First-principles data

When Cu9Ge4Sr in I4/mcm, No. 140 is calculated with r²SCAN, the volume is 14.3 Å³/atom. In the lab, Cu9Ge4Sr (I4/mcm) shows a volume of 14.55 Å³/atom (diffraction).